Simulation summary

Calculations on SnCdS2 in P4mm with DFT-HSE06 yield a calculated band gap of 0.00 eV.
Calculations on Bi2Al4O9 in Pbam (-1% strain applied along the [010] axis) with DFT-PBE yield a calculated band gap of 2.84 eV.
Calculations on InGaAl2Sb4 in P-4m2 with DFT (LDA) yield a calculated band gap of 0.50 eV.
Calculations on 1T-stannic selenide in P-3m1 (+0.75% strain applied along the [11-20] axis) with GW (G0W0 from PBE) yield a calculated band gap of 0.66 eV. In the lab, unstrained SnSe2 (P-3m1) shows a band gap of 1.23 eV (piezoreflectance and absorption).